DFT results

According to DFT (r2SCAN), ZnMn3O7 in No. 148 (remark: not the ground state) has a lattice constant a of 7.520 Å and a lattice constant c of 14.29 Å. As measured, it has a = 7.55, c = 14.22 Å (X-ray diffraction).
At the DFT (r2SCAN) level, a Hf atom occupying an In lattice site (site 2 of 3) in ZnIn3AsSe4 in No. 1 (1 out of 12) shows a substitution energy of -0.10 eV.
According to PBEsol+DMFT, a neutral P vacancy (next to 3 Fe and 6 Mn) in hexagonal MnFeP in P-62m (27-atom cell) has a largest lasting moment of a d shell in the paramagnet of 2.977 μB and a largest instantaneous moment of a d shell of 3.256 μB.
At the DFT-PBEsol level, a Te atom occupying an I lattice site (site 1 of 2) in caesium chromium triiodide in No. 60 (1 out of 24) shows a lattice constant a of 7.938 Å, a lattice constant b of 13.82 Å, a lattice constant c of 6.681 Å, a mean distance from the doped site to its 2 nearest neighbours of 2.647 Å and a change in volume per atom of -0.381 %.
At the hybrid DFT (HSE06) level, FeNiGa6 in No. 31 shows a theoretical band gap of 0.00 eV.
According to hybrid DFT (HSE06), a Pb atom occupying a Sn lattice site in HfRh6Sn in No. 123 (1 out of 4) has a substitution energy of 1.19 eV.
At the DFT (r2SCAN) level, Ta3Ir in Pm-3n shows a density of states within about 0.4 eV of the Fermi level of 0.482 states/eV per atom.
At the hybrid DFT (HSE06) level, NaAg3ZrSe3S in No. 160 shows an elastic Debye temperature of 175.2 K.
At the hybrid DFT (HSE06) level, Si substituting for Ge in Ca3GeN in Pm-3m (1 in 8) shows a substitution energy of 0.56 eV.
According to DFT (r2SCAN), a P atom occupying a Zn lattice site in ZnV2O4 in No. 141 (1 out of 4) (remark: not the ground state; doubtful) has a substitution energy of 2.35 eV.
At the hybrid DFT (HSE06) level, a neutral vacant Sc site (next to 3 Pd, 4 Pt and 1 Rh) in Sc4RhPt2Pd in No. 166 (32-site supercell, all Δμ = 0 relative to the elemental phases) (remark: doubtful: it includes the strain energy of another functional's geometry) shows a formation energy of 3.01 eV.
At the DFT-PBEsol level, the (1 0 0) Rh2Pd surface in No. 139 (film 6.7 angstroms in thickness) shows a work function of 4.77 eV.
According to hybrid DFT (HSE06), a (110)-oriented slab of Au3Sn2Sb (thickness t ≈ 13 Å (ordered-cell indices), Ge substitution at the outermost Sn sites) has a work function of 4.67 eV.
At the TM level, a Sc atom occupying a Hf lattice site in HfMoFe4 in No. 216 (1 out of 4) (remark: doubtful: it includes the strain energy of another functional's geometry) shows a substitution energy of 0.41 eV.
At the PET-MAD-S 1.6+D3(BJ) (machine-learned potential) level, a nanosheet of WMoS2Se2 in No. 10 (1 layer thick) shows a cleavage energy of 0.45 J/m2.
At the r2SCAN+D3(BJ) level, the (0 0 1) Mg6Sn5Bi surface in No. 71 (film 14.5 angstroms in thickness) (remark: doubtful: the cells may differ in a second way, such as a distortion that only some of them made, so their differences needn't come from the stated change) shows a surface energy of 0.66 J/m2.
According to DFT (r2SCAN), Ta4Nb4Co in I4/mmm has a density of 12.42 g/cm³, a mean distance to the nearest neighbour of 2.775 Å, a lattice constant a of 9.648 Å, a lattice constant c of 3.317 Å, a mean distance from Ta to its 14 nearest neighbours of 3.017 Å and a mean distance from Nb to its 14 nearest neighbours of 2.996 Å.
According to hybrid DFT (HSE06), a Cd atom occupying an Al lattice site in LaNiAl in No. 14 (1 out of 8) has a density of states within about 0.4 eV of the Fermi level of 0.441 states/eV per atom.
At the HSE06+D3(BJ) level, a neutral vacant Se site (site 2 of 6) in Ga8TeSe6S in No. 156 (48-atom supercell) shows a theoretical widest gap near the Fermi level of 0.703 eV and a theoretical gap between filled and empty levels of 0.703 eV.
At the EAM (force field) level, Ni3Pt3Al2 in Fmmm (remark: doubtful: it relaxed to a cell whose proportions differ from the given one's by over 8%) shows a bulk modulus of 173 GPa.
At the hybrid DFT (HSE06) level, MgTi2Mo in No. 123 shows a theoretical band gap of 0.00 eV.
At the WC level, the (1 1 0) Al2SiS surface in No. 122 (film 15.7 angstroms in thickness) (remark: doubtful: it includes the strain energy of another functional's geometry) shows a surface energy of 0.81 J/m2.
At the r2SCAN+D4 level, Ba6Au3Sb2As in Immm (remark: doubtful) shows a hole mass (harmonic mean over directions) of 0.549 m_e.
At the TASK level, Bi2Sb2S3Te3 in No. 6 shows an electron effective mass of 0.23 m_e.